mBEEF gives TaNi2P2 (P-3m1) a ΔE_f of -0.57 eV per atom.
r2SCAN+SOC gives BaAg3Si (#160) a ΔE_f of -0.18 eV per atom.
HSE06 gives Mo3WSe12 (#2) a ΔE_f of -0.16 eV per atom.
HSE06 gives BSi2Bi (#122) (remark: doubtful: it includes the strain energy of another functional's geometry) a ΔE_f of 0.30 eV per atom.
HSE06 predicts that IrSi2 (Fm-3m) has a ΔE_f of -0.60 eV per atom.
N12 gives cubic GaAs a ΔE_f of -0.34 eV per atom. When it is measured, the formation enthalpy is -87.8 kJ/mol (at 298 K, by tin solution calorimetry).
MS2 predicts that ScAgZn2 (#216) has a ΔE_f of -0.26 eV per atom.
LDA predicts that PtPdAg4 (#47) has a ΔE_f of -0.01 eV per atom.